Relaxed structures from a DFT study of interstitial K in MoSi2 (P6222)

They can include metastable forms and reference structures, such as a clean host or a free molecule. Learned potentials proposed many of the starting structures, and made any amorphous part.

A periodic cell (KMo24Si48, charge -3), relaxed in HSE06:
73
Lattice="0 -7.9397 -6.5772 0 -7.9397 6.5772 -9.1679 0 -6.5772" pbc="T T T"
Si -7.939 -8.48 -10.752
Mo -7.981 -9.88 -8.677
Si -5.698 -8.551 -8.722
Si -8.044 -7.211 -8.679
Mo -5.736 -5.906 -8.732
Si -7.922 -4.564 -8.741
Si -9.124 -14.382 -6.569
Mo -9.138 -11.866 -6.558
Si -9.155 -9.156 -6.563
Mo -2.392 -7.82 -6.581
Mo -4.598 -3.941 -6.562
Si -6.868 -2.7 -6.575
Si -6.823 -13.162 -6.537
Mo -4.561 -11.896 -6.519
Si -6.833 -10.573 -6.542
Si -4.555 -9.171 -6.55
Mo -6.864 -7.872 -6.55
Si -9.155 -6.602 -6.478
Si -4.575 -6.604 -6.542
Si -6.883 -5.252 -6.505
K -9.069 -1.136 -6.416
Si -1.082 -4.834 -4.562
Si -7.973 -11.201 -4.403
Mo -5.628 -9.89 -4.437
Si -3.43 -8.566 -4.353
Si -8.024 -8.448 -4.418
Si -1.114 -7.327 -4.378
Mo -3.464 -5.905 -4.379
Si -3.543 -3.251 -4.443
Mo -5.704 -1.95 -4.358
Si -5.663 -15.164 -4.323
Mo -8.006 -13.812 -4.322
Si -5.725 -12.506 -4.339
Si -3.433 -11.202 -4.326
Si -5.697 -7.255 -4.346
Mo -7.927 -5.948 -4.259
Si -5.74 -4.593 -4.345
Si -7.995 -3.241 -4.294
Mo -1.199 -9.921 -4.138
Si -1.819 -3.578 -2.866
Mo -7.824 -9.766 -2.439
Si -3.477 -15.191 -2.153
Mo -1.135 -13.843 -2.158
Si -3.433 -12.512 -2.161
Si -5.712 -11.174 -2.187
Si -5.668 -8.531 -2.162
Si -3.456 -7.281 -2.176
Mo -5.688 -5.894 -2.154
Mo -1.167 -5.922 -2.191
Si -7.97 -4.579 -2.155
Si -5.732 -3.276 -2.15
Si -1.19 -11.232 -2.103
Mo -3.463 -9.893 -2.106
Si -1.117 -8.506 -2.127
Si -8.009 -7.261 -2.111
Mo -3.508 -1.932 -2.149
Si -3.54 -4.762 -2.039
Si -0.379 -2.973 -1.505
Si -2.364 -13.187 -0.017
Si -2.295 -10.576 0.032
Si -4.593 -9.165 0.024
Mo -2.278 -7.86 0.025
Mo -6.704 -7.766 0.1
Si -4.555 -6.581 0.052
Si -2.271 -5.254 0.09
Si -2.259 -2.684 0.105
Mo -0.026 -4.176 0.36
Mo -1.162 -9.802 2.101
Si -3.446 -8.53 2.205
Si -1.109 -7.227 2.24
Mo -3.45 -5.928 2.279
Si -1.25 -4.59 2.36
Si -1.11 -8.554 4.348

A periodic cell (KMo24Si48, charge -2, net moment 1 μB), relaxed in HSE06:
73
Lattice="0 -7.9397 -6.5772 0 -7.9397 6.5772 -9.1679 0 -6.5772" pbc="T T T"
K -8.209 -8.537 -11.119
Si -6.238 -8.087 -9.437
Mo -5.756 -5.841 -8.794
Si -8.018 -4.523 -8.778
Mo -8 -9.982 -8.673
Si -8.191 -7.121 -8.713
Si -5.649 -9.454 -8.029
Si -4.61 -6.628 -6.667
Si -6.926 -13.27 -6.621
Mo -2.329 -7.875 -6.641
Si -6.937 -5.242 -6.625
Si -6.92 -2.6 -6.609
Si -6.971 -10.723 -6.486
Mo -6.957 -7.905 -6.541
Si -4.344 -9.257 -6.324
Si -5.798 -14.942 -4.743
Mo -1.313 -10.035 -4.47
Si -5.721 -7.296 -4.453
Si -1.281 -7.113 -4.464
Mo -3.481 -5.94 -4.454
Si -5.785 -4.651 -4.518
Mo -5.686 -2.083 -4.455
Si -5.82 -12.484 -4.402
Si -3.455 -11.261 -4.404
Si -8.1 -11.227 -4.379
Mo -5.738 -9.917 -4.404
Si -8.101 -8.564 -4.432
Mo -8.081 -5.927 -4.42
Si -1.23 -4.557 -4.423
Si -8.043 -3.36 -4.419
Si -3.49 -3.293 -4.445
Mo -8.095 -13.645 -4.333
Si -3.405 -8.549 -4.309
Si -5.796 -3.557 -2.364
Mo -8.091 -9.912 -2.28
Si -5.676 -8.578 -2.286
Si -1.133 -8.592 -2.297
Si -8.117 -7.281 -2.274
Mo -5.716 -5.957 -2.316
Si -3.445 -4.624 -2.254
Si -3.558 -15.239 -2.247
Mo -1.198 -13.902 -2.247
Si -3.441 -12.561 -2.235
Si -1.189 -11.262 -2.231
Si -5.8 -11.199 -2.208
Mo -3.45 -9.919 -2.22
Si -3.444 -7.269 -2.225
Mo -1.247 -5.94 -2.212
Si -8.051 -4.644 -2.205
Si -1.21 -3.312 -2.241
Mo -3.418 -2.022 -2.198
Mo -6.815 -7.914 -0.291
Si -4.563 -6.625 -0.153
Si -0.137 -1.32 -0.204
Si -2.331 -13.21 -0.06
Mo -4.612 -11.907 -0.073
Si -4.611 -9.219 -0.065
Mo -0.037 -3.99 -0.057
Si -2.312 -2.766 -0.054
Si -0.001 -14.584 -0.011
Mo -0.051 -11.919 -0.036
Si -2.325 -10.614 -0.049
Si -0.077 -9.211 -0.041
Mo -2.318 -7.936 -0.042
Si -0.064 -6.616 0.001
Si -2.348 -5.274 -0.031
Mo -4.633 -3.996 -0.035
Mo -1.218 -9.904 2.135
Mo -3.49 -5.957 2.13
Si -3.533 -8.582 2.161
Si -1.206 -7.273 2.151
Si -1.205 -4.627 2.168
Si -1.201 -8.558 4.307

A periodic cell (KMo24Si48, charge -2, net moment 1 μB), relaxed in HSE06 with forces of up to 0.16 eV/Å left:
73
Lattice="0 -7.9397 -6.5772 0 -7.9397 6.5772 -9.1679 0 -6.5772" pbc="T T T"
Si -7.947 -8.484 -10.769
Mo -7.964 -9.875 -8.675
Si -5.678 -8.541 -8.7
Si -8.026 -7.211 -8.675
Mo -5.729 -5.904 -8.724
Si -7.999 -4.519 -8.699
Si -9.1 -14.403 -6.579
Mo -9.109 -11.865 -6.563
Mo -2.401 -7.799 -6.565
Mo -4.597 -3.934 -6.553
Si -6.851 -2.671 -6.577
Si -6.814 -13.159 -6.531
Mo -4.559 -11.881 -6.491
Si -6.824 -10.566 -6.532
Si -9.138 -9.157 -6.538
Si -4.545 -9.169 -6.535
Mo -6.852 -7.867 -6.535
Si -9.146 -6.58 -6.49
Si -4.569 -6.584 -6.523
Si -6.891 -5.234 -6.516
K -9.097 -1.184 -6.453
Si -0.988 -4.968 -4.638
Si -3.574 -3.063 -4.551
Si -7.973 -11.207 -4.386
Mo -5.633 -9.881 -4.409
Si -8 -8.465 -4.393
Si -1.107 -7.37 -4.36
Si -5.658 -15.165 -4.308
Mo -7.975 -13.822 -4.314
Si -5.726 -12.507 -4.322
Si -3.427 -11.203 -4.293
Si -3.428 -8.563 -4.349
Si -5.679 -7.247 -4.341
Mo -7.93 -5.931 -4.266
Mo -3.423 -5.89 -4.341
Si -5.726 -4.577 -4.337
Si -8.001 -3.242 -4.323
Mo -5.696 -1.933 -4.34
Mo -1.187 -9.927 -4.145
Si -2.058 -3.818 -3.123
Mo -7.894 -9.789 -2.419
Mo -1.127 -13.825 -2.154
Si -3.426 -12.508 -2.155
Si -5.738 -11.181 -2.187
Si -5.688 -8.539 -2.158
Si -3.445 -7.32 -2.167
Mo -1.16 -5.955 -2.171
Mo -5.678 -5.9 -2.151
Si -7.95 -4.567 -2.158
Si -3.47 -15.172 -2.134
Si -1.176 -11.239 -2.114
Mo -3.456 -9.893 -2.101
Si -1.095 -8.525 -2.109
Si -8.013 -7.265 -2.114
Si -5.699 -3.272 -2.14
Mo -3.424 -1.926 -2.129
Si -3.548 -4.874 -1.893
Si -0.73 -2.877 -1.692
Si -2.368 -13.187 -0.02
Si -2.243 -10.55 0.019
Si -4.585 -9.153 0.022
Mo -2.265 -7.87 0.044
Mo -6.71 -7.777 0.107
Si -4.552 -6.594 0.08
Si -2.244 -5.27 0.124
Si -2.273 -2.697 0.145
Mo -0.05 -4.134 0.248
Mo -1.15 -9.802 2.148
Si -3.424 -8.487 2.24
Si -1.088 -7.22 2.236
Mo -3.429 -5.92 2.28
Si -1.186 -4.59 2.328
Si -1.112 -8.478 4.347

A periodic cell (KMo24Si48, charge +1), relaxed in DD-RSH-CAM with forces of up to 0.27 eV/Å left:
73
Lattice="0 -7.9397 -6.5772 0 -7.9397 6.5772 -9.1679 0 -6.5772" pbc="T T T"
K -8.118 -8.562 -11.034
Si -5.86 -8.295 -9.224
Mo -5.756 -5.899 -8.843
Si -8.042 -4.57 -8.779
Si -8.109 -7.171 -8.729
Mo -7.968 -9.971 -8.645
Si -5.741 -9.858 -7.695
Si -6.922 -13.255 -6.668
Si -4.616 -6.56 -6.676
Si -6.943 -5.256 -6.672
Si -9.166 -14.573 -6.601
Mo -4.652 -11.855 -6.647
Mo -6.886 -7.911 -6.593
Mo -2.312 -7.854 -6.634
Si -6.935 -2.6 -6.631
Si -7.157 -10.806 -6.328
Si -4.358 -9.025 -6.274
Si -5.752 -15.04 -4.657
Si -5.781 -4.709 -4.6
Mo -1.304 -10.003 -4.458
Si -1.244 -7.142 -4.451
Mo -3.48 -5.932 -4.451
Si -3.5 -3.281 -4.463
Mo -5.664 -2.04 -4.509
Mo -8.079 -13.704 -4.39
Si -5.801 -12.49 -4.421
Si -3.465 -11.218 -4.436
Mo -5.767 -9.904 -4.424
Si -8.094 -8.58 -4.444
Si -5.743 -7.289 -4.438
Mo -8.07 -5.93 -4.448
Si -1.248 -4.576 -4.432
Si -8.043 -3.363 -4.436
Si -8.182 -11.273 -4.297
Si -3.372 -8.524 -4.261
Si -5.793 -3.576 -2.559
Si -3.502 -15.189 -2.264
Mo -1.202 -13.889 -2.272
Si -3.452 -12.541 -2.269
Mo -8.091 -9.899 -2.264
Si -5.713 -8.579 -2.28
Si -1.12 -8.569 -2.297
Si -8.125 -7.274 -2.28
Mo -5.736 -5.957 -2.304
Si -3.453 -4.609 -2.252
Si -1.215 -11.254 -2.241
Si -5.812 -11.204 -2.232
Mo -3.474 -9.914 -2.223
Si -3.465 -7.245 -2.205
Mo -1.236 -5.927 -2.213
Si -8.07 -4.644 -2.226
Si -1.239 -3.294 -2.246
Mo -3.518 -1.943 -2.225
Mo -6.855 -7.88 -0.243
Si -0.117 -1.31 -0.157
Si -2.35 -13.196 -0.075
Mo -4.623 -11.911 -0.102
Si -2.336 -10.597 -0.059
Si -4.617 -9.209 -0.09
Si -0.086 -9.207 -0.053
Mo -2.31 -7.927 -0.055
Si -4.582 -6.595 -0.129
Mo -0.049 -3.971 -0.067
Si -2.325 -2.681 -0.07
Mo -0.092 -11.933 -0.05
Si -0.055 -6.612 -0.031
Si -2.346 -5.237 -0.042
Mo -1.223 -9.899 2.137
Si -3.507 -8.566 2.112
Si -1.186 -7.268 2.131
Mo -3.506 -5.924 2.099
Si -1.212 -4.605 2.144
Si -1.196 -8.553 4.314

A periodic cell (KMo24Si48, net moment 1 μB), relaxed in DD-RSH-CAM with forces of up to 0.25 eV/Å left:
73
Lattice="0 -7.9397 -6.5772 0 -7.9397 6.5772 -9.1679 0 -6.5772" pbc="T T T"
K -8.19 -8.551 -11.073
Si -6.187 -8.133 -9.287
Mo -5.74 -5.85 -8.812
Si -8.022 -4.546 -8.791
Mo -8.014 -9.99 -8.665
Si -8.201 -7.138 -8.713
Si -5.645 -9.688 -7.953
Si -6.917 -13.234 -6.655
Si -4.606 -6.595 -6.667
Si -6.939 -5.242 -6.654
Si -9.165 -14.572 -6.599
Mo -6.896 -7.93 -6.602
Mo -2.311 -7.853 -6.622
Si -6.921 -2.594 -6.6
Si -7.043 -10.724 -6.434
Si -4.359 -9.137 -6.304
Si -5.733 -15.026 -4.682
Si -5.776 -4.694 -4.567
Mo -1.318 -10.021 -4.463
Si -5.734 -7.299 -4.451
Si -1.273 -7.132 -4.452
Mo -8.059 -13.689 -4.39
Si -5.785 -12.486 -4.424
Si -8.115 -11.249 -4.36
Si -3.462 -11.233 -4.423
Mo -5.756 -9.912 -4.412
Si -8.088 -8.579 -4.443
Mo -8.069 -5.943 -4.447
Mo -3.484 -5.939 -4.443
Si -1.226 -4.565 -4.429
Si -8.047 -3.365 -4.422
Si -3.488 -3.278 -4.438
Mo -5.684 -2.044 -4.43
Si -3.395 -8.54 -4.286
Si -5.887 -3.632 -2.469
Si -3.533 -15.221 -2.253
Mo -1.202 -13.902 -2.264
Mo -8.078 -9.906 -2.265
Si -5.702 -8.582 -2.267
Si -1.143 -8.596 -2.292
Si -8.113 -7.283 -2.273
Mo -5.739 -5.977 -2.303
Si -3.444 -4.599 -2.26
Si -3.448 -12.552 -2.247
Si -1.207 -11.258 -2.234
Si -5.8 -11.198 -2.217
Mo -3.47 -9.917 -2.214
Si -3.461 -7.26 -2.213
Mo -1.235 -5.933 -2.22
Si -8.104 -4.669 -2.218
Si -1.208 -3.299 -2.242
Mo -3.391 -1.977 -2.215
Mo -6.852 -7.89 -0.23
Si -0.128 -1.319 -0.18
Si -2.335 -13.201 -0.062
Mo -4.614 -11.898 -0.068
Si -4.618 -9.219 -0.057
Si -4.569 -6.598 -0.14
Mo -0.032 -3.983 -0.06
Mo -4.649 -3.923 -0.087
Si -2.309 -2.715 -0.061
Mo -0.066 -11.927 -0.041
Si -2.326 -10.607 -0.047
Si -0.082 -9.21 -0.05
Mo -2.318 -7.926 -0.042
Si -0.064 -6.611 -0.005
Si -2.345 -5.244 -0.042
Mo -1.195 -9.902 2.124
Si -1.188 -7.278 2.142
Mo -3.497 -5.931 2.104
Si -3.51 -8.571 2.152
Si -1.212 -4.615 2.153
Si -1.192 -8.559 4.309

A periodic cell (KMo24Si48, charge -1, net moment 2 μB), relaxed in DD-RSH-CAM with forces of up to 0.20 eV/Å left:
73
Lattice="0 -7.9397 -6.5772 0 -7.9397 6.5772 -9.1679 0 -6.5772" pbc="T T T"
K -8.177 -8.549 -11.093
Si -6.192 -8.115 -9.305
Mo -5.736 -5.842 -8.803
Si -8.02 -4.534 -8.777
Mo -8.018 -9.998 -8.659
Si -8.211 -7.146 -8.712
Si -5.645 -9.682 -7.982
Si -4.599 -6.597 -6.665
Si -9.162 -14.579 -6.586
Si -6.923 -13.265 -6.631
Mo -6.897 -7.931 -6.601
Mo -2.317 -7.852 -6.637
Si -6.937 -5.239 -6.647
Si -6.92 -2.591 -6.595
Si -7.032 -10.731 -6.439
Si -4.365 -9.136 -6.321
Si -5.764 -14.985 -4.693
Si -5.773 -4.685 -4.56
Mo -1.319 -10.026 -4.472
Si -5.73 -7.299 -4.456
Si -1.266 -7.123 -4.453
Si -5.796 -12.483 -4.416
Si -8.114 -11.241 -4.355
Si -3.466 -11.233 -4.425
Mo -5.743 -9.912 -4.417
Si -8.09 -8.576 -4.446
Mo -8.07 -5.94 -4.449
Mo -3.482 -5.935 -4.447
Si -1.228 -4.564 -4.417
Si -8.053 -3.363 -4.416
Si -3.485 -3.281 -4.43
Mo -5.676 -2.066 -4.408
Mo -8.066 -13.662 -4.339
Si -3.393 -8.541 -4.297
Si -5.901 -3.648 -2.452
Si -3.537 -15.22 -2.256
Mo -1.203 -13.899 -2.269
Mo -8.082 -9.908 -2.273
Si -5.691 -8.59 -2.279
Si -1.14 -8.595 -2.298
Si -8.113 -7.283 -2.277
Mo -5.738 -5.988 -2.313
Si -3.446 -4.598 -2.262
Si -3.445 -12.55 -2.246
Si -1.199 -11.256 -2.236
Si -5.797 -11.194 -2.212
Mo -3.459 -9.917 -2.217
Si -3.457 -7.262 -2.217
Mo -1.25 -5.928 -2.21
Si -8.104 -4.676 -2.209
Si -1.206 -3.298 -2.239
Mo -3.382 -1.973 -2.209
Mo -6.828 -7.906 -0.27
Si -0.124 -1.312 -0.188
Si -2.329 -13.202 -0.061
Mo -4.61 -11.893 -0.063
Si -4.617 -9.224 -0.055
Si -0.082 -9.212 -0.05
Si -4.574 -6.608 -0.145
Mo -0.033 -3.983 -0.057
Mo -4.654 -3.934 -0.094
Si -2.311 -2.721 -0.062
Mo -0.061 -11.937 -0.028
Si -2.326 -10.611 -0.045
Mo -2.318 -7.931 -0.038
Si -0.066 -6.611 -0.006
Si -2.35 -5.251 -0.043
Mo -1.2 -9.903 2.123
Si -1.19 -7.277 2.141
Mo -3.503 -5.927 2.107
Si -3.519 -8.57 2.15
Si -1.216 -4.614 2.153
Si -1.193 -8.556 4.306

A periodic cell (KMo24Si48, charge -1), relaxed in DD-RSH-CAM with forces of up to 0.19 eV/Å left:
73
Lattice="0 -7.9397 -6.5772 0 -7.9397 6.5772 -9.1679 0 -6.5772" pbc="T T T"
K -8.198 -8.547 -11.075
Si -6.202 -8.12 -9.305
Mo -5.741 -5.842 -8.813
Si -8.02 -4.541 -8.794
Mo -8.021 -10.002 -8.669
Si -8.194 -7.125 -8.722
Si -5.635 -9.619 -7.985
Si -4.607 -6.599 -6.67
Si -6.916 -13.234 -6.649
Mo -6.919 -7.923 -6.581
Mo -2.314 -7.851 -6.624
Si -6.941 -5.244 -6.645
Si -6.92 -2.599 -6.601
Si -7.016 -10.718 -6.454
Si -4.366 -9.149 -6.307
Si -5.739 -15.026 -4.682
Si -5.779 -4.684 -4.551
Mo -1.314 -10.026 -4.472
Si -5.731 -7.298 -4.451
Si -1.282 -7.125 -4.456
Mo -8.07 -13.682 -4.391
Si -5.789 -12.488 -4.426
Si -8.111 -11.242 -4.371
Si -3.46 -11.242 -4.422
Mo -5.752 -9.914 -4.408
Si -8.089 -8.574 -4.439
Mo -8.071 -5.946 -4.44
Mo -3.489 -5.938 -4.443
Si -1.225 -4.561 -4.427
Si -8.045 -3.371 -4.42
Si -3.488 -3.281 -4.443
Mo -5.693 -2.058 -4.446
Si -3.398 -8.545 -4.29
Si -5.883 -3.611 -2.436
Mo -1.198 -13.903 -2.26
Mo -8.078 -9.907 -2.266
Si -5.699 -8.579 -2.267
Si -1.139 -8.597 -2.292
Si -8.111 -7.284 -2.27
Mo -5.739 -5.971 -2.302
Si -3.445 -4.604 -2.259
Si -3.538 -15.226 -2.249
Si -3.446 -12.555 -2.245
Si -1.195 -11.256 -2.237
Si -5.798 -11.198 -2.217
Mo -3.465 -9.916 -2.217
Si -3.459 -7.261 -2.215
Mo -1.236 -5.936 -2.223
Si -8.097 -4.667 -2.213
Si -1.208 -3.302 -2.239
Mo -3.384 -1.994 -2.213
Mo -6.849 -7.891 -0.228
Si -0.132 -1.318 -0.185
Si -2.331 -13.205 -0.061
Mo -4.613 -11.904 -0.071
Si -4.617 -9.217 -0.058
Si -4.569 -6.603 -0.138
Mo -4.643 -3.954 -0.07
Mo -0.034 -3.987 -0.059
Si -2.319 -2.73 -0.06
Si 0.001 -14.569 -0.022
Mo -0.064 -11.923 -0.042
Si -2.324 -10.611 -0.049
Si -0.082 -9.208 -0.048
Mo -2.321 -7.928 -0.044
Si -0.062 -6.615 -0.008
Si -2.344 -5.251 -0.04
Mo -1.197 -9.903 2.124
Si -1.19 -7.278 2.143
Mo -3.487 -5.94 2.11
Si -3.518 -8.57 2.158
Si -1.206 -4.62 2.158
Si -1.192 -8.56 4.308

A periodic cell (KMo24Si48, charge -3), relaxed in DD-RSH-CAM:
73
Lattice="0 -7.9397 -6.5772 0 -7.9397 6.5772 -9.1679 0 -6.5772" pbc="T T T"
Si -7.934 -8.481 -10.75
Mo -7.982 -9.88 -8.676
Si -5.7 -8.551 -8.721
Si -8.044 -7.209 -8.677
Mo -5.734 -5.906 -8.731
Si -7.924 -4.563 -8.737
Si -9.124 -14.379 -6.568
Mo -9.137 -11.864 -6.558
Si -9.154 -9.16 -6.562
Si -4.556 -9.174 -6.551
Mo -2.392 -7.822 -6.579
Mo -4.597 -3.94 -6.561
Si -6.867 -2.698 -6.579
Si -6.824 -13.161 -6.537
Mo -4.561 -11.894 -6.518
Si -6.833 -10.57 -6.541
Mo -6.863 -7.872 -6.549
Si -9.154 -6.603 -6.48
Si -4.576 -6.602 -6.541
Si -6.882 -5.253 -6.506
K -9.069 -1.132 -6.415
Si -1.08 -4.839 -4.566
Si -7.975 -11.2 -4.402
Mo -5.629 -9.889 -4.436
Si -3.429 -8.566 -4.355
Si -8.022 -8.448 -4.418
Si -1.116 -7.329 -4.374
Mo -3.464 -5.906 -4.377
Si -3.545 -3.248 -4.444
Mo -5.705 -1.948 -4.356
Si -5.664 -15.163 -4.322
Mo -8.002 -13.814 -4.323
Si -5.724 -12.506 -4.338
Si -3.433 -11.202 -4.326
Si -5.697 -7.256 -4.345
Mo -7.928 -5.947 -4.261
Si -5.74 -4.592 -4.344
Si -7.996 -3.239 -4.295
Mo -1.197 -9.923 -4.139
Si -1.828 -3.582 -2.874
Mo -7.823 -9.766 -2.437
Si -3.475 -15.189 -2.154
Mo -1.137 -13.843 -2.157
Si -3.433 -12.513 -2.162
Si -5.712 -11.174 -2.187
Si -5.667 -8.533 -2.161
Si -3.454 -7.283 -2.176
Mo -5.691 -5.896 -2.154
Mo -1.165 -5.922 -2.189
Si -7.973 -4.58 -2.154
Si -1.187 -11.231 -2.103
Mo -3.461 -9.893 -2.109
Si -1.117 -8.508 -2.127
Si -8.008 -7.262 -2.112
Si -5.733 -3.275 -2.149
Mo -3.508 -1.929 -2.15
Si -3.544 -4.766 -2.037
Si -0.387 -2.968 -1.508
Si -2.365 -13.188 -0.018
Si -2.293 -10.574 0.032
Si -4.593 -9.168 0.024
Mo -2.279 -7.862 0.026
Mo -6.703 -7.769 0.1
Si -4.553 -6.581 0.052
Si -2.272 -5.254 0.089
Si -2.261 -2.682 0.105
Mo -0.026 -4.173 0.358
Mo -1.157 -9.801 2.102
Si -3.444 -8.53 2.207
Si -1.109 -7.226 2.24
Mo -3.449 -5.928 2.276
Si -1.247 -4.59 2.36
Si -1.113 -8.554 4.347

A periodic cell (KMo24Si48, charge -2, net moment 1 μB), relaxed in DD-RSH-CAM with forces of up to 0.24 eV/Å left:
73
Lattice="0 -7.9397 -6.5772 0 -7.9397 6.5772 -9.1679 0 -6.5772" pbc="T T T"
K -8.211 -8.539 -11.117
Si -6.241 -8.088 -9.434
Mo -5.756 -5.839 -8.797
Si -8.02 -4.528 -8.78
Mo -8 -9.989 -8.661
Si -8.195 -7.122 -8.711
Si -5.648 -9.465 -8.02
Si -4.612 -6.628 -6.667
Si -9.163 -14.582 -6.592
Si -6.923 -13.266 -6.623
Mo -2.325 -7.869 -6.643
Si -6.937 -5.241 -6.628
Si -6.921 -2.597 -6.605
Si -6.973 -10.721 -6.482
Mo -6.959 -7.902 -6.549
Si -4.334 -9.257 -6.318
Si -5.791 -14.941 -4.742
Mo -1.319 -10.042 -4.47
Si -5.726 -7.296 -4.455
Si -1.28 -7.114 -4.463
Mo -3.484 -5.941 -4.455
Si -5.786 -4.654 -4.52
Mo -5.687 -2.086 -4.454
Si -5.814 -12.481 -4.403
Si -3.456 -11.259 -4.405
Si -8.102 -11.226 -4.378
Mo -5.739 -9.92 -4.404
Si -8.098 -8.566 -4.433
Mo -8.082 -5.926 -4.424
Si -1.23 -4.559 -4.422
Si -8.047 -3.357 -4.411
Si -3.491 -3.293 -4.444
Mo -8.088 -13.643 -4.341
Si -3.402 -8.546 -4.307
Si -5.798 -3.56 -2.37
Mo -8.091 -9.912 -2.276
Si -5.679 -8.581 -2.286
Si -1.13 -8.596 -2.299
Si -8.118 -7.279 -2.275
Mo -5.722 -5.961 -2.312
Si -3.445 -4.624 -2.255
Si -3.559 -15.24 -2.248
Mo -1.199 -13.904 -2.247
Si -3.442 -12.562 -2.236
Si -1.187 -11.259 -2.233
Si -5.801 -11.198 -2.207
Mo -3.45 -9.917 -2.218
Si -3.446 -7.269 -2.225
Mo -1.249 -5.938 -2.214
Si -8.054 -4.646 -2.205
Si -1.207 -3.312 -2.24
Mo -3.414 -2.023 -2.201
Mo -6.815 -7.908 -0.294
Si -4.56 -6.623 -0.154
Si -0.138 -1.323 -0.199
Si -2.331 -13.208 -0.06
Mo -4.611 -11.906 -0.072
Si -4.615 -9.221 -0.062
Mo -0.034 -3.991 -0.056
Si -2.308 -2.761 -0.057
Mo -0.054 -11.919 -0.035
Si -2.325 -10.612 -0.048
Si -0.078 -9.213 -0.041
Mo -2.32 -7.936 -0.042
Si -0.066 -6.617 0
Si -2.346 -5.273 -0.032
Mo -4.63 -3.992 -0.04
Mo -1.219 -9.904 2.136
Mo -3.489 -5.954 2.127
Si -3.534 -8.582 2.162
Si -1.206 -7.274 2.151
Si -1.204 -4.626 2.167
Si -1.201 -8.559 4.306

A periodic cell (KMo24Si48, charge -2, net moment 1 μB), relaxed in DD-RSH-CAM with forces of up to 0.19 eV/Å left:
73
Lattice="0 -7.9397 -6.5772 0 -7.9397 6.5772 -9.1679 0 -6.5772" pbc="T T T"
Si -7.944 -8.484 -10.769
Mo -7.963 -9.872 -8.673
Si -5.679 -8.54 -8.701
Si -8.026 -7.208 -8.676
Mo -5.726 -5.903 -8.722
Si -8.001 -4.52 -8.698
Si -9.098 -14.403 -6.577
Mo -9.104 -11.869 -6.561
Mo -2.408 -7.797 -6.558
Mo -4.598 -3.932 -6.555
Si -6.847 -2.668 -6.581
Si -6.814 -13.159 -6.531
Mo -4.561 -11.879 -6.489
Si -6.823 -10.565 -6.531
Si -9.137 -9.162 -6.533
Si -4.547 -9.171 -6.537
Mo -6.852 -7.867 -6.537
Si -9.144 -6.581 -6.491
Si -4.57 -6.582 -6.521
Si -6.889 -5.233 -6.517
K -9.096 -1.183 -6.456
Si -0.985 -4.977 -4.642
Si -3.581 -3.054 -4.555
Si -7.972 -11.207 -4.384
Mo -5.63 -9.884 -4.411
Si -3.428 -8.563 -4.35
Si -7.997 -8.47 -4.39
Si -1.108 -7.377 -4.356
Si -5.659 -15.164 -4.308
Mo -7.969 -13.823 -4.315
Si -5.725 -12.509 -4.322
Si -3.424 -11.205 -4.293
Si -5.678 -7.249 -4.34
Mo -7.932 -5.931 -4.272
Mo -3.421 -5.893 -4.338
Si -5.727 -4.576 -4.338
Si -8.004 -3.24 -4.326
Mo -5.706 -1.928 -4.342
Mo -1.189 -9.931 -4.14
Si -2.071 -3.825 -3.135
Mo -7.895 -9.791 -2.413
Mo -1.127 -13.822 -2.151
Si -3.425 -12.509 -2.155
Si -5.739 -11.181 -2.188
Si -5.688 -8.542 -2.158
Si -3.445 -7.323 -2.165
Mo -1.158 -5.953 -2.169
Mo -5.683 -5.902 -2.15
Si -7.951 -4.568 -2.159
Si -3.47 -15.17 -2.133
Si -1.171 -11.238 -2.112
Mo -3.453 -9.895 -2.107
Si -1.094 -8.528 -2.107
Si -8.011 -7.265 -2.114
Si -5.7 -3.271 -2.141
Mo -3.426 -1.924 -2.133
Si -3.552 -4.879 -1.892
Si -0.743 -2.874 -1.704
Si -2.369 -13.185 -0.022
Si -2.238 -10.547 0.022
Si -4.584 -9.156 0.022
Mo -2.265 -7.87 0.047
Mo -6.704 -7.782 0.105
Si -4.55 -6.594 0.079
Si -2.244 -5.267 0.123
Si -2.278 -2.691 0.147
Mo -0.048 -4.135 0.242
Mo -1.145 -9.799 2.161
Si -3.424 -8.485 2.244
Si -1.087 -7.219 2.237
Mo -3.425 -5.917 2.279
Si -1.18 -4.59 2.327
Si -1.117 -8.471 4.349
